First-principles data

When tetragonal Ca₂CrMn₂P₂O₂ (I4/mmm, tetragonal) is calculated with r2SCAN, the highest magnetic moment on any atom is 3.53 μB, the μ_0M_s is 0.00 T and the energetic preference for ferromagnetism over the lowest-lying alternative ordering is -323 meV per magnetic atom.
When MnF3 (monoclinic, C2/c) is measured, the ordered moment is 4 μB (for Mn, neutron diffraction). When hexagonal manganic fluoride (P6/m, hexagonal) is calculated with r²SCAN+U+rVV10, the highest magnetic moment on any atom is 3.30 μB, the μ_0M_s is 0.75 T and the energetic preference for ferromagnetism over the lowest-lying alternative ordering is 13 meV per magnetic atom.
We ran r2SCAN on tetragonal Mn₂PtGe (P4/mmm, tetragonal) and found that its highest magnetic moment on any atom is 3.87 μB, its μ_0M_s is 0.00 T, its modulus of the electron spin polarization P(EF) is 0.00 % and its energetic preference for ferromagnetism over the lowest-lying alternative ordering is -123 meV per magnetic atom.
We ran r2SCAN on triclinic Sr₂CuNiCoFeN₄ (P1, triclinic) and found that its highest magnetic moment on any atom is 2.92 μB, its μ_0M_s is 0.00 T, its modulus of the electron spin polarization P(EF) is 100 % and its energetic preference for ferromagnetism over the lowest-lying alternative ordering is -163 meV per magnetic atom.
When rhombohedral Cu₂OsTaO₆ (R3̄, rhombohedral) is calculated with r²SCANh, the highest magnetic moment on any atom is 1.25 μB, the μ_0M_s is 0.00 T and the energetic preference for ferromagnetism over the lowest-lying alternative ordering is -74 meV per magnetic atom.
We ran r²SCAN+rVV10 on Y2TaTe5 (P-1) (remark: the magnetic order is undecided) and found that its highest magnetic moment on any atom is 0.38 μB and its μ_0M_s is 0.01 T.
We ran r2SCAN on cubic Mn₃FeC (Pm3̄m, cubic) (remark: the magnetic order is undecided) and found that its highest magnetic moment on any atom is 3.19 μB, its μ_0M_s is 0.00 T, its modulus of the electron spin polarization P(EF) is 0.00 % and its energetic preference for ferromagnetism over the lowest-lying alternative ordering is -1 meV per magnetic atom.
We ran r2SCAN on tetragonal Co₃Pt₂Cu₃ (P4mm, tetragonal) and found that its highest magnetic moment on any atom is 2.14 μB, its μ_0M_s is 0.79 T, its modulus of the electron spin polarization P(EF) is 60 % and its energetic preference for ferromagnetism over the lowest-lying alternative ordering is 11 meV per magnetic atom.
When monoclinic HfV₂O₅ (P2₁/c, monoclinic) is calculated with r²SCAN+U+rVV10, the highest magnetic moment on any atom is 1.48 μB, the μ_0M_s is 0.00 T and the energetic preference for ferromagnetism over the lowest-lying alternative ordering is -10 meV per magnetic atom.
We ran r2SCAN on tetragonal Ca₃O₂ (P4/nmm, tetragonal) (remark: the magnetic order is undecided) and found that its highest magnetic moment on any atom is 0.10 μB, its μ_0M_s is 0.01 T and its modulus of the electron spin polarization P(EF) is 50 %.
In the lab, MnPt3 (Pm-3m) shows an ordered moment of 3.6 μB (for Mn, 77 K, neutron diffraction with magnetization) and a saturation magnetisation of 0.804 T (Cu3Au (L1_2) type, 80 K). When L12 MnPt₃ (Pm3̄m, cubic) is calculated with r2SCAN, the highest magnetic moment on any atom is 4.06 μB, the μ_0M_s is 0.89 T, the modulus of the electron spin polarization P(EF) is 22 % and the energetic preference for ferromagnetism over the lowest-lying alternative ordering is 29 meV per magnetic atom.
We ran r²SCAN+rVV10 on monoclinic NbTeF₂ (P2₁/m, monoclinic) and found that its highest magnetic moment on any atom is 0.52 μB, its μ_0M_s is 0.00 T, its modulus of the electron spin polarization P(EF) is 0.00 % and its energetic preference for ferromagnetism over the lowest-lying alternative ordering is -5 meV per magnetic atom.
We ran r2SCAN on hexagonal Sc₃CrC₂N₂ (P6₃/mmc, hexagonal) and found that its highest magnetic moment on any atom is 1.27 μB, its μ_0M_s is 0.00 T, its modulus of the electron spin polarization P(EF) is 0.00 % and its energetic preference for ferromagnetism over the lowest-lying alternative ordering is -84 meV per magnetic atom.
When rhombohedral MnGeTe₃ (R3̄, rhombohedral) is calculated with r2SCAN, the highest magnetic moment on any atom is 4.18 μB, the μ_0M_s is 0.31 T, the modulus of the electron spin polarization P(EF) is 100 % and the energetic preference for ferromagnetism over the lowest-lying alternative ordering is 37 meV per magnetic atom.
We ran r2SCAN on orthorhombic W₅MnIr₆ (Pmm2, orthorhombic) and found that its highest magnetic moment on any atom is 3.42 μB, its μ_0M_s is 0.00 T, its modulus of the electron spin polarization P(EF) is 0.00 % and its energetic preference for ferromagnetism over the lowest-lying alternative ordering is -202 meV per magnetic atom.
When La2Mo2Te5 (P4/mmm) is calculated with r²SCAN+rVV10, the highest magnetic moment on any atom is 0.93 μB, the μ_0M_s is 0.00 T, the modulus of the electron spin polarization P(EF) is 0.00 % and the energetic preference for ferromagnetism over the lowest-lying alternative ordering is -82 meV per magnetic atom.
We ran r²SCAN+U on triclinic NiSi₂O₅ (P1, triclinic) and found that its highest magnetic moment on any atom is 1.67 μB, its μ_0M_s is 0.00 T and its energetic preference for ferromagnetism over the lowest-lying alternative ordering is -55 meV per magnetic atom.
When triclinic Cu₂Ga₂O₅ (P1̄, triclinic) is calculated with r2SCAN, the highest magnetic moment on any atom is 0.63 μB, the μ_0M_s is 0.00 T and the energetic preference for ferromagnetism over the lowest-lying alternative ordering is -13 meV per magnetic atom.
When rhombohedral Ni₃GeS₅ (R3̄m, rhombohedral) is calculated with r²SCAN+rVV10 (remark: the magnetic order is undecided), the highest magnetic moment on any atom is 1.36 μB and the μ_0M_s is 0.00 T.
We ran r²SCANh on triclinic Fe₄Mo₂O₉ (P1̄, triclinic) (remark: the magnetic order is undecided) and found that its highest magnetic moment on any atom is 3.84 μB, its μ_0M_s is 0.07 T and its energetic preference for ferromagnetism over the lowest-lying alternative ordering is -69 meV per magnetic atom.
When orthorhombic lithium iron(II) arsenate (C222₁, orthorhombic) is calculated with r²SCAN+U, the highest magnetic moment on any atom is 3.35 μB, the μ_0M_s is 0.00 T and the energetic preference for ferromagnetism over the lowest-lying alternative ordering is -2 meV per magnetic atom.
We ran r2SCAN on orthorhombic Mn₃Co₂Ge₅ (P2₁2₁2₁, orthorhombic) and found that its highest magnetic moment on any atom is 2.98 μB, its μ_0M_s is 0.00 T, its modulus of the electron spin polarization P(EF) is 0.00 % and its energetic preference for ferromagnetism over the lowest-lying alternative ordering is -16 meV per magnetic atom.
We ran r²SCAN+rVV10 on tetragonal AgCuFe₂Te₄ (I4̄, tetragonal) and found that its highest magnetic moment on any atom is 3.40 μB, its μ_0M_s is 0.00 T and its energetic preference for ferromagnetism over the lowest-lying alternative ordering is -318 meV per magnetic atom.
When hexagonal TiMnGe (P6̄2m, hexagonal) is calculated with r2SCAN, the highest magnetic moment on any atom is 3.37 μB, the μ_0M_s is 0.66 T, the modulus of the electron spin polarization P(EF) is 23 % and the energetic preference for ferromagnetism over the lowest-lying alternative ordering is 118 meV per magnetic atom.